{"compound": "carbon disulfide", "space_group": "P4_2/mnm", "method": "HSE06+D3", "calculated electronic band gap [eV]": 4.07}
{"compound": "W2IrRh3Al2", "space_group": "Amm2", "method": "OFR2", "calculated electronic band gap [eV]": 0.00}
{"compound": "Y2PbC", "space_group": "P6_3/mmc", "system": "using the Y2SnC cell parameters", "method": "DFT-HSE06", "calculated electronic band gap [eV]": 0.00}
{"compound": "cubic potassium tantalate", "method": "DFT (LDA)", "calculated electronic band gap [eV]": 1.94, "experiment": "band gap 3.5 eV (perovskite)"}
{"compound": "BaO6Br2", "space_group": "C2/c", "method": "DFT-HSE06", "calculated electronic band gap [eV]": 6.17}
{"compound": "RbZnInCl6", "space_group": "P312", "system": "using the CsZnInCl6 cell parameters", "method": "DFT-HSE06", "calculated electronic band gap [eV]": 5.13}
{"compound": "Pt3Ni4Sn", "space_group": "C2/m", "method": "DFT-HSE06", "calculated electronic band gap [eV]": 0.00}
{"compound": "molybdenum diarsenide", "space_group": "Cmc2_1", "method": "DFT-HSE06", "calculated electronic band gap [eV]": 0.00, "experiment": "MoAs2 (C2/m): band gap 0 eV (a metal, no gap)"}
{"compound": "Pb2CaB6O12", "space_group": "R-3", "system": "(0001) plane strained biaxially by -0.75%", "method": "MS-PBEl", "calculated electronic band gap [eV]": 4.55}
{"compound": "PtZrTiSe6", "space_group": "Cm", "system": "on the lattice of HfZrTiSe6", "method": "DFT-PBEsol", "calculated electronic band gap [eV]": 0.30}
{"compound": "Ti2CrCN2", "space_group": "Fmm2", "system": "at a pressure of 8 GPa", "method": "PBEsol+DMFT", "calculated electronic band gap [eV]": 0.00}
{"compound": "InTe", "space_group": "Fm-3m", "system": "-1% uniaxial strain along [110]", "method": "HSE03", "calculated electronic band gap [eV]": 0.00, "experiment": "unstrained InTe (I4/mcm): band gap 0.22 eV (polycrystal, optical absorption)"}